DFT results

Formula; Symmetry; System; experiment; Functional; Remark; Result
MgZnO2; P-4m2; -3% biaxial strain in the (001) plane; Mg0.5Zn0.5O (alloy): band gap 4.5 eV (film); DFT (LDA); -; calculated Eg 2.01 eV
hcp Hf; P6₃/mmc; under biaxial strain of -1.5% in the (101̄0) plane; -; DFT-PBEsol; without LO-TO splitting; highest phonon wavenumber at q = 0 (without LO–TO splitting) 120 cm-1
orthorhombic Li₃TaO₄; Pmn2₁; ε = +1% along [001], all other strain components zero; -; DFT-PBEsol; doubtful; hole conductivity effective mass (directional harmonic mean) 3.579 m₀
cubic NbNiSi; F4̄3m; -; -; DFT-PBEsol; doubtful; near-Fermi-level density of states (DOS, window half-width ≈ 0.4 eV) 0.851 states/eV per atom
tetragonal BaTi₂HfO₆; P4/mmm; -; -; DFT-PBEsol; -; atomic volume 11.6 A^3/atom
orthorhombic Ga₂AlSb₃; Imm2; -; -; DFT-PBEsol; -; electron effective mass m* 0.03 m₀
sylvite (KCl); -; -; volume 31.08 Å³/atom (298 K, diffraction); r2SCAN+D4; -; atomic volume 30.8 A^3/atom
monoclinic V₃CrO₆; C2; -; -; PBE+U; -; highest spin magnetic moment among all atomic sites 2.940 μB
tetragonal Ca₂AlTaO₆; I4/m; -2% [100] uniaxial strain; -; HSE06@PBE; -; calculated Eg 5.94 eV
hexagonal Mn₅Ga₃; P6₃/mcm; -; -; WC; -; net spin moment 1.81 Bohr magnetons per atom
trigonal CoCu₂; P3̄m1; -; -; DFT (r2SCAN); -; "near-Fermi-level density of states (DOS, window half-width ≈ 0.2 eV) 0.557 states/eV per atom; Fermi-surface average of vF 5.246 10⁵ m/s; spin polarization near the Fermi level -49.27 %; highest spin magnetic moment among all atomic sites 1.912 μB"
rhombohedral IrCu₆Al; R3̄m; under biaxial strain of -2% in the (0001) plane; -; DFT-PBE; -; near-Fermi-level density of states (DOS, window half-width ≈ 0.2 eV) 0.502 states/eV per atom
monoclinic ScInSi₂O₇; C2/c; -; -; DFT-PBEsol; -; "volumetric mass density 4.191 g/cm3; mean nearest-neighbour distance 1.726 Å; lattice constant a 10.28 Å; unit cell dimension b 8.582 Å; lattice constant c 6.556 Å; conventional-cell β 116.0 deg"
orthorhombic ordered Si₀.₂₅Ge₀.₇₅O₂; Immm; (001) biaxial strain, ε∥ = +3%, ε⊥ = 0; -; MACE-MPA-0 (machine-learned potential); -; "E_strain 32.17 meV atom⁻¹; average in-plane stress (σxx + σyy)/2 (tensile > 0) 17.25 GPa"
monoclinic ordered Si₀.₅Ge₀.₅; Cm; -; Si0.5Ge0.5 (alloy, amorphous): optical gap 1.45 eV (film, hydrogenated a-Si,Ge:H, about 50 at.% Ge, glow discharge, Tauc plot); DFT (r2SCAN); -; calculated Eg 0.49 eV
tetragonal ordered Zr₀.₅Hf₀.₅O₂; I4̄m2; under biaxial strain of -1.5% in the (001) plane; -; DFT (r2SCAN); -; electron effective mass m* 0.70 m₀